DFT results

At the AM05 level, SbTeTh (space group P4/nmm, tetragonal) shows a V/N of 28.9 Å^3/atom.
According to PET-OMat-S (machine-learned potential), ordered InSb0.5As0.5 (space group I-42m, tetragonal) has a V/N of 33.0 Å^3/atom.
According to PBEsol, Ba2NbTiO6 (space group P4/mmm) has a V/N of 13.0 Å^3/atom.
At the PBEsol level, Cd2STe (space group P3m1) (remark: doubtful) shows a Voigt–Reuss–Hill shear modulus of 13.04 GPa, a VRH-averaged elastic modulus E of 35.91 GPa, an elastic modulus C11 of 65.88 GPa, an elastic modulus C12 of 42.24 GPa, an elastic modulus C13 of 35.16 GPa and an elastic modulus C33 of 79.10 GPa.
At the PBE level, PbSi6C7 (space group I-4m2) (remark: doubtful) shows a hole effective mass (harmonic mean over directions) of 0.820 m_e.
According to PET-OMat-S (machine-learned potential), Pd2Co3 (space group R-3m) (-0.8% biaxial strain in the (001) plane) has an E_strain of 1.979 meV per atom and an avg. in-plane stress (+ = tension) of -3.126 GPa.
At the PBEsol level, Mn3O4 (space group Fd-3m, cubic) shows a total magnetic moment per atom of 1.29 μB per atom. As measured, Mn3O4 (spinel, I41/amd) has a saturation moment per atom of 0.2643 μB (single crystal, magnetometry).
According to SevenNet-l3i5+D3(BJ) (machine-learned potential), ordered Sc0.8Al0.2N (space group I4/mmm, tetragonal) has an elastic modulus C44 of 154.0 GPa, a Poisson's ratio (Voigt–Reuss–Hill average) of 0.223, a polycrystalline longitudinal elastic wave velocity v_l of 9.879 km s⁻¹, a S-wave velocity of the polycrystalline material of 5.896 km s⁻¹ and a Debye temperature from elastic wave velocities of 881.1 K.
According to HSE06, a two-dimensional structure of HfS2 has a calculated VBM–CBM gap of 2.02 eV.
At the r2SCAN level, D022 Al3Nb shows a V/N of 15.8 Å^3/atom.
At the GW (G0W0@PBE) level, BaAl2TiO6 (space group P4/mmm) shows a calculated VBM–CBM gap of 1.29 eV.
According to PBE, AlBa2O6Ta (space group Fm-3m, cubic) has an effective mass of electrons of 0.89 m_e.
According to PBE, HfO8Si2Zr (space group I-4m2, tetragonal) (+1% biaxial strain in the (110) plane) has a (110) out-of-plane strain of -1.160 %.
At the PET-OMat-S (machine-learned potential) level, Sm2ZnVO6 (space group P4/mmm) shows a V/N of 11.9 Å^3/atom.
At the PBE level, Ni (space group Im-3m, cubic) shows a total magnetic moment per atom of 0.57 μB per atom. As measured, Ni (bcc, Im-3m) has a saturation moment per atom of 0.52 μB (film under 3.5 nm thick on GaAs(001)).
According to PBEsol, In2Ga3AlN6 (space group Cm) (+3% biaxial strain in the (001) plane, other dimensions held) has an effective mass of electrons of 0.10 m_e.